Crystal, Symmetry, Theory, V/N [Å³/atom], observed
trigonal LiHf36Sn18P17, P-3m1, DFT-r2SCAN, 20.5, -
CuNbO3, R3c, r2SCAN+U, 11.2, CuNbO3 (C2/m): volume 13.54 Å³/atom (diffraction)
TiNbCu2, P4/nmm, DFT-r2SCAN, 14.6, -
triclinic Sr7Pa4ZrF44, P1, DFT-r2SCAN, 15.7, -